Crystal; Symmetry; measured; Functional; Volume per atom [A^3/atom]
CuInSe2; Pmm2; CuInSe2 (I-42d): volume = 24.30 Å³/atom (293 K, diffraction); GGA-PBEsol; 24.9